Calculated properties

[RPBE] HfTiSiGe (space group Pmm2, orthorhombic) (remark: doubtful: it includes the strain energy of another functional's geometry): formation energy = -0.42 eV per atom
[GGA-PBE] FePtNi₆ (space group P4/mmm, tetragonal), +3% [110] uniaxial strain, lateral dimensions fixed: mean distance to the nearest neighbour = 2.520 Å, shortest distance from Fe to its first shell of neighbours = 2.510 Å, longest distance from Fe to its first shell of neighbours = 2.628 Å
[DFT-LDA] Mn6GaBi (space group P-6m2): density of states within about 0.2 eV of the Fermi level = 1.250 states/eV per atom, spin polarisation near the Fermi level = 60.27 %, largest spin moment on one atom = 1.384 μB
[PET-MAD-S 1.6 (machine-learned potential)] CdZnO₂ (space group R3m, rhombohedral), (10-10) biaxial strain, ε = +3%: volume = 14.1 Å³ per atom
[PET-OMAD-S (machine-learned potential)] rhombohedral GeTe (remark: without LO-TO splitting): highest zone-center phonon = 105 cm⁻¹; vs experimental value: highest zone-centre phonon = 127 cm⁻¹ (rhombohedral ferroelectric, Raman scattering)
[DFT-LDA] Al₃PAsSb (space group P3m1, trigonal): elastic constant C13 = 36.01 GPa, elastic constant C33 = 142.3 GPa, elastic constant C44 = 34.83 GPa, Poisson's ratio (Hill average) = 0.260, Vickers hardness (empirical estimate) = 6.047 GPa, longitudinal speed of sound in a polycrystal = 5.822 km/s
[GGA-PBEsol] MnAg₃ (space group Cmmm, orthorhombic) (remark: not the ground state): volume = 16.2 Å³ per atom
[PET-OMat-S (machine-learned potential)] CoPd₃ (space group P6₃/mmc, hexagonal): volume = 14.4 Å³ per atom
[SevenNet-0 (machine-learned potential)] CaLaAlO4 (space group I4mm): shear modulus (Hill average) = 76.17 GPa, Young's modulus (Hill average) = 194.7 GPa, elastic constant C11 = 236.8 GPa, elastic constant C12 = 83.74 GPa, elastic constant C13 = 113.8 GPa, elastic constant C33 = 218.8 GPa
[GGA-PBEsol] InGaPSb (space group Pmn2₁, orthorhombic): density = 5.281 g/cm³, mean distance to the nearest neighbour = 2.486 Å, lattice constant a = 4.192 Å, lattice constant b = 8.555 Å, lattice constant c = 5.913 Å, mean distance from the P site to its 4 nearest neighbours = 2.457 Å
[DFT-LDA] 19H-SiC (remark: doubtful: it includes the strain energy of another functional's geometry): formation energy = -0.30 eV per atom; vs experimental value: SiC (3C, F-43m): formation enthalpy = -62.7 kJ/mol (298 K)
[PET-OMat-S (machine-learned potential)] Cd₂ZnSe₃ (space group I-4m2, tetragonal), (001) plane strained biaxially by +3%, remaining dimensions unchanged: energy relative to the unstrained cell = 14.65 meV/atom, mean in-plane stress, positive in tension = 2.644 GPa